At the LDA level, monoclinic Sr<sub>2</sub>ZnGe<sub>3</sub> in Cm shows a DOS within ~0.2 eV of E<sub>F</sub> of 0.210 states/eV per atom.
According to GGA-PBEsol, MgIr2Sn2 in P-3m1 (-0.75% biaxial strain in the (11-20) plane) has a DOS within ~0.2 eV of E<sub>F</sub> of 0.405 states/eV per atom, an energy difference ΔE with respect to the unstrained lattice of 1.649 meV atom⁻¹ and an average of the two in-plane principal stresses (tension taken as positive) of -1.885 GPa.
According to LDA, rhombohedral MoAu<sub>3</sub> in R-3m has a DOS within ~0.2 eV of E<sub>F</sub> of 0.697 states/eV per atom and an average electron speed at the Fermi level of 5.090 10⁵ m/s.
According to LAK, Heusler FeCo2Ge in Fm-3m (+1.2% uniaxial strain along [110]) has a DOS within ~0.2 eV of E<sub>F</sub> of 0.147 states/eV per atom, a spin polarization P close to the Fermi level of 99.33 % and a max. atomic spin moment m<sub>s</sub> of 3.134 μ_B.
At the BLYP level, orthorhombic La<sub>2</sub>P in Pnnm shows a DOS within ~0.2 eV of E<sub>F</sub> of 1.409 states/eV per atom.
According to rVV10, primitive-mixed CuAu Cu<sub>2</sub>ZnSnS<sub>4</sub> (-3.6% biaxial strain in the (001) plane, other dimensions held) has a DOS within ~0.2 eV of E<sub>F</sub> of 0.066 states/eV per atom, an energy difference ΔE with respect to the unstrained lattice of 27.50 meV atom⁻¹ and an average of the two in-plane principal stresses (tension taken as positive) of -6.331 GPa.
At the LDA level, rhombohedral Ta<sub>2</sub>BeNb<sub>3</sub> in R-3m shows a DOS within ~0.2 eV of E<sub>F</sub> of 0.952 states/eV per atom.
According to r2SCAN+SOC, ScZrN in P-6m2 (+1.5% biaxial strain in the (11-20) plane) has a DOS within ~0.2 eV of E<sub>F</sub> of 0.344 states/eV per atom, an energy difference ΔE with respect to the unstrained lattice of 5.942 meV atom⁻¹ and an average of the two in-plane principal stresses (tension taken as positive) of 3.896 GPa.
According to GGA-PBEsol, trigonal Hf<sub>2</sub>ZrWN<sub>4</sub> in P3m1 has a DOS within ~0.2 eV of E<sub>F</sub> of 0.407 states/eV per atom, a Voigt–Reuss–Hill shear modulus of 139.5 GPa, a Hill Young's modulus E<sub>H</sub> of 360.8 GPa, an elastic stiffness coefficient c<sub>11</sub> of 503.9 GPa, an elastic stiffness coefficient c<sub>12</sub> of 186.1 GPa and an elastic stiffness coefficient c<sub>13</sub> of 192.3 GPa.
According to LDA, trigonal Ta<sub>2</sub>CN in P3m1 (-1% biaxial strain in the (0001) plane) has a DOS within ~0.2 eV of E<sub>F</sub> of 0.593 states/eV per atom and an average electron speed at the Fermi level of 3.532 10⁵ m/s.
At the r²SCAN level, Ru5Ge in P2/m shows a DOS within ~0.2 eV of E<sub>F</sub> of 1.034 states/eV per atom.
At the WC level, Cu2Sb-type MnAlGe (+1% uniaxial strain along [001]) shows a DOS within ~0.2 eV of E<sub>F</sub> of 0.429 states/eV per atom, a spin polarization P close to the Fermi level of 2.37 % and a max. atomic spin moment m<sub>s</sub> of 2.108 μ_B. When unstrained MnAlGe (P4/nmm) is measured, the ordered moment is 1.4 μB (powder, for Mn, neutron diffraction).
At the optB88-vdW level, orthorhombic HfMoB<sub>2</sub> in Amm2 shows a DOS within ~0.2 eV of E<sub>F</sub> of 0.158 states/eV per atom and an average electron speed at the Fermi level of 4.164 10⁵ m/s.
According to SCAN, monoclinic In<sub>3</sub>GaN<sub>2</sub>SbP in Cm has a DOS within ~0.2 eV of E<sub>F</sub> of 0.100 states/eV per atom.
According to HSE06, Pd (+1.6% uniaxial strain along [111]) has a DOS within ~0.2 eV of E<sub>F</sub> of 1.482 states/eV per atom, an average electron speed at the Fermi level of 3.797 10⁵ m/s, an energy difference ΔE with respect to the unstrained lattice of 1.485 meV atom⁻¹ and a σ<sub>uniaxial</sub> (tensile > 0) of 2.108 GPa.
According to r2SCAN+SOC, tetragonal CdCu<sub>4</sub> in I4/m has a DOS within ~0.2 eV of E<sub>F</sub> of 0.276 states/eV per atom.
At the vdW-DF2 level, tetragonal ScTi<sub>4</sub>Cu in P4/mmm shows a DOS within ~0.2 eV of E<sub>F</sub> of 1.009 states/eV per atom.
At the vdW-DF3-opt1 level, tetragonal NiInSn in I4/mmm shows a DOS within ~0.2 eV of E<sub>F</sub> of 0.412 states/eV per atom.
At the LDA level, B27 TiSi (-0.5% biaxial strain in the (001) plane) shows a DOS within ~0.2 eV of E<sub>F</sub> of 0.317 states/eV per atom.
At the LDA level, tetragonal Hf<sub>3</sub>Te<sub>2</sub> in I4/mmm (+4.5% uniaxial strain along [100], other dimensions held) shows a DOS within ~0.2 eV of E<sub>F</sub> of 0.524 states/eV per atom, an energy difference ΔE with respect to the unstrained lattice of 20.82 meV atom⁻¹ and a σ<sub>uniaxial</sub> (tensile > 0) of 6.427 GPa.
At the r²SCAN level, Hg4Cu in I4/mmm shows a DOS within ~0.2 eV of E<sub>F</sub> of 0.331 states/eV per atom.
At the r²SCAN level, trigonal Li<sub>2</sub>ZrP<sub>2</sub> in P-3m1 shows a DOS within ~0.2 eV of E<sub>F</sub> of 0.051 states/eV per atom.
According to HSE03, MgRh5 in P-62m (+2% biaxial strain in the (0001) plane, other dimensions held) has a DOS within ~0.2 eV of E<sub>F</sub> of 0.831 states/eV per atom, an energy difference ΔE with respect to the unstrained lattice of 16.30 meV atom⁻¹ and an average of the two in-plane principal stresses (tension taken as positive) of 8.799 GPa.
According to HSEsol+SOC, rhombohedral Mg<sub>4</sub>AuAg<sub>2</sub> in R-3m has a DOS within ~0.2 eV of E<sub>F</sub> of 0.238 states/eV per atom.
At the TM level, orthorhombic Au<sub>4</sub>AgSn<sub>3</sub> in Pmm2 shows a DOS within ~0.2 eV of E<sub>F</sub> of 0.395 states/eV per atom.
According to r²SCAN, tetragonal TiCuGa<sub>2</sub> in P4/mmm has a DOS within ~0.2 eV of E<sub>F</sub> of 0.390 states/eV per atom, an average electron speed at the Fermi level of 5.146 10⁵ m/s, an isotropically averaged Drude plasma energy of 4.713 eV, a free-carrier plasma energy in the ab plane of 4.423 eV, a c-axis Drude plasma frequency of 5.245 eV and a ρ × λ (directional average) of 14.01 10⁻¹⁶ Ω m².
According to WC, Mg5Au in P4/mmm has a DOS within ~0.2 eV of E<sub>F</sub> of 0.371 states/eV per atom.
At the r²SCAN level, rhombohedral BaLa<sub>2</sub>Ru in R3m shows a DOS within ~0.2 eV of E<sub>F</sub> of 0.755 states/eV per atom.
According to LDA+SOC, trigonal GaAl<sub>3</sub>N<sub>2</sub>As<sub>2</sub> in P3m1 (on the lattice of GaAl3N2P2) has a DOS within ~0.2 eV of E<sub>F</sub> of 0.075 states/eV per atom.
According to r²SCAN, rhombohedral InAlTe<sub>2</sub> in R-3m has a DOS within ~0.2 eV of E<sub>F</sub> of 0.168 states/eV per atom, an average electron speed at the Fermi level of 7.180 10⁵ m/s, an isotropically averaged Drude plasma energy of 2.864 eV, a free-carrier plasma energy in the ab plane of 2.629 eV, a c-axis Drude plasma frequency of 3.283 eV and a ρ × λ (directional average) of 48.68 10⁻¹⁶ Ω m².
At the r²SCAN level, monoclinic ScMo<sub>5</sub> in C2/m (-1.5% biaxial strain in the (001) plane) shows a DOS within ~0.2 eV of E<sub>F</sub> of 0.665 states/eV per atom, an energy difference ΔE with respect to the unstrained lattice of 9.372 meV atom⁻¹ and an average of the two in-plane principal stresses (tension taken as positive) of -6.238 GPa.
At the r2SCAN+SOC level, tetragonal AuGa<sub>2</sub>AlAs<sub>4</sub> in I-42m shows a DOS within ~0.2 eV of E<sub>F</sub> of 0.438 states/eV per atom.